| formula | space group | system | functional | remark | result | measured |
|---|---|---|---|---|---|---|
| AlInAsSb (112̄0) surface | P3m1 | film thickness 13.0 Å | DFT-HSE06 | - | ionization energy 5.29 eV | - |
| arsenic selenide | R3̄m | freestanding sheet, 1 layer thick | PBE+D3(BJ) | - | mean distance to the nearest neighbour 2.655 Å; height between the outermost atoms 6.451 Å; lattice constant a 3.754 Å | - |
| tin dioxide (0001) surface | P3₂21 | film thickness 8.3 Å | DFT-PBE | - | electron affinity 5.51 eV | SnO2 (P42/mnm): electron affinity = 4.8 eV |
| Ni₅PdFeMn | Amm2 | - | LAK | - | magnetic moment 1.37 μB per atom | - |
| Zr2TaC3 | P-3m1 | neutral C vacancy (next to 3 Ta and 3 Zr), 24-atom cell | DFT-r2SCAN | - | density of states within about 0.4 eV of the Fermi level 0.238 states/eV per atom | - |
| Al₅GaP₄Sb₂ | P1 | S_Sb (next to 4 Al), 1 out of 4 | vdW-DF-cx | doubtful: it includes the strain energy of another functional's geometry | substitution energy -1.26 eV | - |
| alpha-lithium aluminum oxide | - | Pb_Al, biaxially strained by -0.75% in the (0001) plane ({111} in cubic notation), substituted fraction 1/7 | r2SCAN+D3(BJ) | - | net spin moment of the cell 1 μB; largest spin moment on one atom 0.264 μB | - |
| Ge₄H | - | freestanding sheet | DFT-PBE | - | ionization energy 4.36 eV | - |
| NbTaV₂As₄Br₄ | - | freestanding sheet | optB86b-vdW | doubtful: it includes the strain energy of another functional's geometry | energy of mixing from VNbAs2Br2 and VTaAs2Br2 as such sheets -0.778 meV/atom | - |
| Au | Fm-3m | (111) surface, 11.8 Å film | PBE+D4 | - | work function 5.18 eV | work function = 5.31 eV ((111) face) |
| InAlN2 | P3m1 | (11-20) surface, 6.7 Å film | DFT-PBE | - | ionization energy 5.43 eV | - |
| In₃Pt₂Mg | R3m | - | DFT-PBE | - | density of states within about 0.4 eV of the Fermi level 0.380 states/eV per atom | - |